Calculated properties

B5PAs3Sb (R3m, rhombohedral), (0001)-plane biaxial strain: +0.5% by MACE-MPA-0 (machine-learned potential) -> atomic volume 14.4 Å³/atom
alpha-AgGaO2 (R-3m), +1.5% biaxial strain in the (0001) plane by TPSSh -> atomic volume 12.4 Å³/atom [experiment: unstrained AgGaO2 (Pna21): volume = 13.59 Å³/atom (293 K, diffraction)]
Ru2NiCuAl2 (P4mm, tetragonal), uniaxial [100] strain of -0.5% by MACE-MPA-0 (machine-learned potential) -> atomic volume 12.9 Å³/atom
Ru6CoNi3 (P4mm, tetragonal) by SevenNet-l3i5 (machine-learned potential) -> atomic volume 12.9 Å³/atom
Pt5PbP (P4/mmm, tetragonal), (110)-plane biaxial strain: +1.2% by hybrid DFT (HSE06) -> atomic volume 16.5 Å³/atom
C12H4I4O2S4 (P-1), +1% biaxial strain in the (100) plane by rVV10 -> atomic volume 16.9 Å³/atom [experiment: unstrained C12H4I4O2S4 (P-1): volume = 17.76 Å³/atom (300 K, diffraction)]
InAl2N2Sb (P3m1, trigonal) by PET-OMAD-S (machine-learned potential) -> atomic volume 16.9 Å³/atom
V2Mn (P-3m1) by DFT (r2SCAN) -> atomic volume 12.1 Å³/atom
NbNi5 (F-43m, cubic), under 6 GPa pressure by MACE-MPA-0 (machine-learned potential) -> atomic volume 11.8 Å³/atom
Ti5Al11 (P4mm), +3.6% uniaxial strain along [110] by DFT (PBEsol) -> atomic volume 15.9 Å³/atom
Cr3Te2Se2 (C2/m), spins ferromagnetic by DFT (r2SCAN) -> atomic volume 22.8 Å³/atom
Ni12AlP3 (P4/mmm), -0.8% biaxial strain in the (100) plane by PET-MAD-S 1.6 (machine-learned potential) -> atomic volume 10.3 Å³/atom
V2FeNi5 (Cmmm, orthorhombic) by DFT (PBEsol) -> atomic volume 10.8 Å³/atom
CaYCu2Sn2 (P-3m1, trigonal) by DFT (PBEsol) -> atomic volume 21.6 Å³/atom
LiBaAgHfS4 (P-42c, tetragonal) by DFT (PBEsol) -> atomic volume 23.4 Å³/atom
SrPb2N2 (P-3m1, trigonal) by PET-MAD-S 1.6 (machine-learned potential) -> atomic volume 22.2 Å³/atom